DFT results

[HSE06] 0D Cs3Sb2I9: calculated least direct gap = 2.49 eV
[r2SCAN+rVV10] Hg2ZnS3 (space group Cmc21): calculated least direct gap = 0.63 eV
[HSE06] BaSn3S4 (space group Pm): calculated least direct gap = 1.27 eV
[HSE06] zinc-blende AlN: calculated least direct gap = 5.59 eV [experiment: AlN (F-43m): smallest direct gap = 5.93 eV (film, spectroscopic ellipsometry)]
[HSE06] In4SnSe8 (space group R3m): calculated least direct gap = 0.58 eV, calculated band gap with spin-orbit coupling = 0.40 eV
[HSE06] ZrSnTe4 (space group Cmc21): calculated least direct gap = 0.70 eV, calculated band gap with spin-orbit coupling = 0.50 eV
[HSE06] Sr2La2O5 (space group Cmcm): calculated least direct gap = 4.58 eV, calculated band gap with spin-orbit coupling = 4.48 eV
[HSE06] CdZnSe2 (space group P-4m2): calculated least direct gap = 1.84 eV [experiment: CdZnSe2 (alloy, F-43m): band gap = 2.1 eV (experimental value quoted from Adachi's 2009 compilation)]
[HSE06] Cu2Ga2Se3S (space group C2): calculated least direct gap = 1.54 eV [experiment: CuGaS0.5Se1.5 (alloy, I-42d): optical gap = 1.67 eV (absorption)]
[HSE06] BaZr(BO3)2 (space group R-3): calculated least direct gap = 6.06 eV
[HSE06] RbSnS3 (space group P-1): calculated least direct gap = 2.76 eV, calculated band gap with spin-orbit coupling = 2.51 eV
[HSE06] Ba3SrSb2O9 (space group P-1): calculated least direct gap = 5.24 eV, calculated band gap with spin-orbit coupling = 5.13 eV
[HSE06] Ca2(O2)F2 (space group C2/m): calculated least direct gap = 6.29 eV
[r2SCAN+U] Fe2TeO6 (space group P42/mnm): calculated least direct gap = 2.30 eV
[r2SCAN+U] Li3Ni5O10 (space group P1): calculated least direct gap = 0.71 eV
[HSE06] ScSbS3 (space group Pnma): calculated least direct gap = 2.19 eV